With PBE0, we obtain for CrBr3 in R-3 a spin moment of Cr of 2.92 μB. Measurements on CrBr3 (R-3) find an ordered moment of 2.74 μB (rhombohedral layered, for Cr, 6 K, neutron powder diffraction). Calculations on strontianite (SrCO3) in Pnma with r2SCAN+D3 yield an elastic constant C33 of 112 GPa, an elastic constant C44 of 40.3 GPa and an elastic constant C66 of 29.2 GPa. With BLYP, we obtain for CsSCN in Pnma (remark: it relaxed far from the starting structure) a lattice constant a of 8.547 Å, a lattice constant b of 7.484 Å and a lattice constant c of 8.916 Å. As measured, it has a = 7.978, b = 6.332, c = 8.332 Å (diffraction, on the paper's own axes). Calculations on A15 AlNb3 in Pm-3n with MS2 yield a spin moment of Nb of 0.00 μB. Calculations on GaCl3 in C2/m with vdW-DF-cx yield a volume of 30.3 Å³ per atom. Experimentally, GaCl3 (C2/m) has a volume of 29.31 Å³/atom (diffraction). With r2SCAN0, we obtain for NiCO3 in R-3c a calculated band gap of 7.17 eV. With PBE0, we obtain for half-Heusler SnNiZr in F-43m (at the r²SCAN equilibrium geometry) a calculated least direct gap of 1.85 eV. Experimentally, it has a smallest direct gap of 1.0 eV (half-Heusler, single crystal, optical reflectivity with Kramers-Kronig analysis). With optB86b-vdW, we obtain for sylvanite (AuAgTe4) (remark: the same as without the splitting, since it is a metal in optB86b-vdW) a highest phonon at Γ with LO-TO splitting of 163 cm⁻¹. With optB88-vdW, we obtain for hexagonal ReB2 a formation energy of -0.39 eV per atom. Calculations on CeRhAs in Pnma with optB88-vdW yield a bulk modulus of 106 GPa. In experiments on CeRhAs (Pnma), the bulk modulus is 70 GPa (250 K, synchrotron powder XRD in a diamond anvil cell to 2.5 GPa). With r²SCAN, we obtain for inverse spinel Ga2CoO4 in Imma a cohesive energy of 4.93 eV per atom. Calculations on jacobsite (Fe2MnO4) with GGA-PBE yield a net magnetic moment of 0.71 μB per atom. Experiment gives it a saturation moment per atom of 0.65 μB (spinel, 0 K). With HSE06+D3, we obtain for Mn2BiO5 in Pbam a spin moment of Mn of 3.26 μB. Calculations on K2NiF4-type RuSr2O4 with BLYP yield an isotropic shear modulus of 62.2 GPa, an isotropic Young's modulus of 160 GPa, an isotropic Poisson's ratio of 0.284, an elastic constant C11 of 223 GPa, an elastic constant C12 of 81.9 GPa and an elastic constant C13 of 73.8 GPa. In the lab, it shows a shear modulus of 66.8 GPa (a Voigt average, at room temperature, from the elastic constants, on a single crystal), a C11 of 232 GPa (single crystal, 300 K, resonant ultrasound spectroscopy), a C12 of 128 GPa (single crystal, 4 K, pulse-echo ultrasound) and a C13 of 71 GPa (300 K, resonant ultrasound spectroscopy). With HSEsol, we obtain for lacunar spinel GaV4Se8 in F-43m a calculated least direct gap of 0.71 eV. Experimentally, it has a band gap of 0.17 eV (cubic lacunar spinel, single crystal, 300 K, infrared reflectivity). Calculations on SnTl2S3 in C2/m with HSE yield a lattice constant a of 24.442 Å, a lattice constant b of 3.862 Å, a lattice constant c of 7.508 Å and a cell angle β of 92.08 degrees. Calculations on Sr2Si5N8 in Pmn21 with PBE+D3 yield a volume of 12.1 Å³ per atom. With vdW-DF-cx, we obtain for brownmillerite-type Fe2Ca2O5 a calculated band gap of 0.18 eV. With PBE0, we obtain for FeLa4Sb2Se10 in Pbcm (r2SCAN+rVV10 optimized structure) a calculated band gap of 2.41 eV. With r2SCAN+D3, we obtain for zinc-blende ZnSe a bulk modulus of 68 GPa. As measured, it has a bulk modulus of 60 GPa (zincblende). Calculations on CaCu5-type Ni5La with HSEsol yield a volume of 13.8 Å³ per atom. In experiments on Ni5La (P6/mmm), the volume is 14.42 Å³/atom (diffraction). With MS2, we obtain for α-Hf a lattice constant a of 3.159 Å and a lattice constant c of 4.987 Å. Experimentally, it has a = 3.19 Å (hexagonal). With r2SCAN+D3, we obtain for rock-salt KCl a lattice constant a of 6.238 Å. Experiment gives it a = 6.293 Å (sylvite, rock salt, 298 K, X-ray diffraction). Calculations on Mn2O3 in Pbca with r²SCAN yield a lattice constant a of 9.385 Å, a lattice constant b of 9.451 Å and a lattice constant c of 9.381 Å. In the lab, it shows a = 9.412, b = 9.418, c = 9.423 Å (diffraction, on the paper's own axes). Calculations on TiAg2Cs2S4 in P42/mcm with revTPSS yield a lattice constant a of 6.022 Å and a lattice constant c of 13.771 Å. Measurements on it find a = 6.024, c = 13.566 Å (153 K, X-ray diffraction). Calculations on olivine-type ZnTm2S4 with SCAN yield a volume of 22.8 Å³ per atom. As measured, ZnTm2S4 (Pnma) has a volume of 23.21 Å³/atom (diffraction). With PBEsol, at 300 K with vibrations, on the crystal relaxed again in that, we obtain for Be12Ti in I4/mmm a volume of 8.6 Å³ per atom. With LAK, we obtain for rutile RuO2 (remark: the same as without the splitting, since it is a metal in LAK) a highest phonon at Γ with LO-TO splitting of 695 cm⁻¹. With r²SCAN, we obtain for Li6Rb5B11O22 in C2 a volume of 12.4 Å³ per atom. As measured, Li6Rb5B11O22 (C2) has a volume of 12.34 Å³/atom (153 K, diffraction). Calculations on A15 GaV3 with r2SCANh yield a Debye temperature of 480 K. In the lab, GaV3 (Pm-3n) shows a Debye temperature of 310 K (calorimetric, 0 K value, argon-quenched from 1250 °C). Calculations on AlCaLiF6 (LiCAF) with BEEF-vdW yield a lattice constant a of 5.114 Å and a lattice constant c of 9.781 Å. When AlCaLiF6 (P-31c) is measured, a = 4.996, c = 9.636 Å (AlCaLiF6 type). With rev-vdW-DF2, we obtain for cattierite (CoS2) a bulk modulus of 117 GPa. As measured, CoS2 (Pa-3) has a bulk modulus of 94 GPa (X-ray diffraction in a diamond anvil cell).